YRu2Zn2C [P4/mmm] / r²SCAN / cell parameter a 4.071 Å / unit-cell parameter c 5.413 Å / ρ 8.028 g/cm^3 / average nearest-neighbour interatomic distance 2.256 Å
LaSc5O9 [Cm], -2.4% uniaxial strain along [010] / PBEsol / strain energy per atom 4.790 meV per atom / applied uniaxial stress (σ > 0 for tension) -5.529 GPa
ordered LiSn0.5Ge0.5Se1.5S0.5 [Cm], -0.8% biaxial strain in the (100) plane / r²SCAN / εs 21.4
KAsF4 [C2], -0.75% biaxial strain in the (001) plane / PBEsol / lowest zone-centre optic mode frequency (negative when imaginary) 76.24 cm^-1 / average high-frequency dielectric constant 2.240 / directionally averaged long-wavelength refractive index 1.496
ordered NaCl0.5Br0.5 [P-4m2] / WC / calculated bandgap 4.47 eV
ScAgGa [P-6m2], +1.5% uniaxial strain along [1-100] / PET-MAD-S 1.6 (machine-learned potential) / volume 18.5 Å³ per atom
Ta2NbSi2 [P4/mbm] / r²SCAN / volume 15.7 Å³ per atom
ordered Hg0.5Zn0.5S0.5Se0.5 [Cm] / r²SCAN / volume 24.2 Å³ per atom
LiYRhSb [F-43m] / PET-MAD-S 1.6 (machine-learned potential) / lowest zone-centre optic mode frequency (negative when imaginary) 99.48 cm^-1
Y6NiPdAg4 [C2/m] / MACE-MPA-0 (machine-learned potential) / polycrystalline transverse sound velocity 2.092 km s⁻¹ / Debye temperature ΘD from the average sound velocity 244.4 K
CrVO4-type GaPO4 [Cmcm] / PBEsol / lowest zone-centre optic mode frequency (negative when imaginary) 110.3 cm^-1 / average high-frequency dielectric constant 3.340 / directionally averaged long-wavelength refractive index 1.827; vs experiment: GaPO4 (P3121): electronic permittivity 2.57 (optical); GaPO4 (quartz type, P3121): refractive index 1.603 (at 589 nm)
K2ScSbTe2S2 [P2/m] / PBEsol (remark: doubtful: the cell and its end members may not have kept one structure) / enthalpy of mixing ΔH_mix from the P2/m end members K2ScSbTe4 and K2ScSbS4 89.33 meV per atom
InS [R-3m], -1% biaxial strain in the (0001) plane / PBEsol on HSE06 bands with spin–orbit coupling / directionally averaged electron mobility at room temperature 561.4 cm²/(V s) / mean μe in the strained plane at room temperature 501.3 cm²/(V s) / electron mobility perpendicular to the strained plane at room temperature 681.6 cm²/(V s) / Tr(μh)/3 at room temperature 63.75 cm²/(V s) / average μh in the strain plane at room temperature 17.52 cm²/(V s) / μh (300 K, perpendicular to the strained plane) 156.2 cm²/(V s); vs experiment: unstrained InS (Pnnm): electron mobility 50 cm²/(V s) (single crystal, 295 K, Hall mobility, Hall effect)
MoCo2B2 [I4/mmm], on the lattice of NbCo2B2 / PBEsol / DOS near EF (about ±0.2 eV) 0.668 states/eV per atom / Drude ħω_p (rms average over x, y and z) 4.955 eV / ħω_p,ab 4.106 eV / intraband plasma frequency ωp (E ∥ c) 6.320 eV / product of resistivity and electron mean free path, averaged over directions 7.835 10⁻¹⁶ Ω m² / product of resistivity and electron mean free path in the ab plane 10.33 10⁻¹⁶ Ω m²
Pd3Rh [Pm-3m] / MACE-MPA-0 (machine-learned potential) (remark: without LO-TO splitting) / highest optical phonon frequency at Γ 196 cm^-1
beta-TeO3, -4.5% biaxial strain in the (11-20) plane / PBEsol+D3(BJ) / calculated min. direct gap 1.746 eV
NbNi3 [Fmmm] / PBEsol / polycrystalline transverse sound velocity 3.250 km s⁻¹ / Debye temperature ΘD from the average sound velocity 474.5 K
Mg2Pd2Al [Immm] / HSE06 / volume 17.5 Å³ per atom
YScAu2Ge2 [P3m1] / AM05 / DOS near EF (about ±0.2 eV) 0.279 states/eV per atom
SnSi3 [Pmmn] / r²SCAN / lowest zone-centre optic mode frequency (negative when imaginary) 75.07 cm^-1
Ag2CdGeS4 [I-42m] / B1WC / calculated bandgap 1.54 eV; vs experiment: Ag2CdGeS4 (Pna21): band gap 2.32 eV (UV/vis/NIR diffuse reflectance)
ordered AlP0.5Sb0.5 [R-3m] / PET-OMAD-S (machine-learned potential) (remark: without LO-TO splitting) / highest optical phonon frequency at Γ 310 cm^-1
Ca2CdI5Br [Cm] / SevenNet-l3i5+D3(BJ) (machine-learned potential) / volume 37.0 Å³ per atom
SrSnO2 [Pmmn] / HSE06 / calculated min. direct gap 1.899 eV
ordered Ba0.5Ca0.5Y2 [P4/mmm] / WC / volume 34.8 Å³ per atom
ordered Cs0.5Rb0.5AgSe [P4mm], on the lattice of CsRbNa2Se2 / r2SCAN+D3(BJ) (remark: doubtful) / εs 14.6
W3Rh [Pm-3m] / PBEsol / compression modulus 311 GPa
ScPdCuZn [F-43m] / LAK / volume 16.1 Å³ per atom
Cs2MgI2Cl2 [I4/mmm], -2.25% uniaxial strain along [100] / r2SCAN+D3(BJ)-ATM / calculated min. direct gap 4.094 eV
SrPd2Ga [R-3m] / PBEsol (remark: without LO-TO splitting) / highest optical phonon frequency at Γ 209 cm^-1
α-PbO [P4/nmm], +1.6% uniaxial strain along [100] / rVV10 (remark: without LO-TO splitting) / highest optical phonon frequency at Γ 388 cm^-1
ZrIr2SSe5 [Cm], at 4.5 GPa / r2SCAN+rVV10 / DOS near EF (about ±0.2 eV) 0.454 states/eV per atom